Benchmark for Sr3ZnIrO6 (R-3c)

Lattice constant c: expt.: 11.214 Å (powder X-ray diffraction); 11.203 Å (powder) | calculated: PBEsol 11.27 Å
Lattice constant a: expt.: 9.639 Å (powder X-ray diffraction); 9.633 Å (powder) | calculated: PBEsol 9.534 Å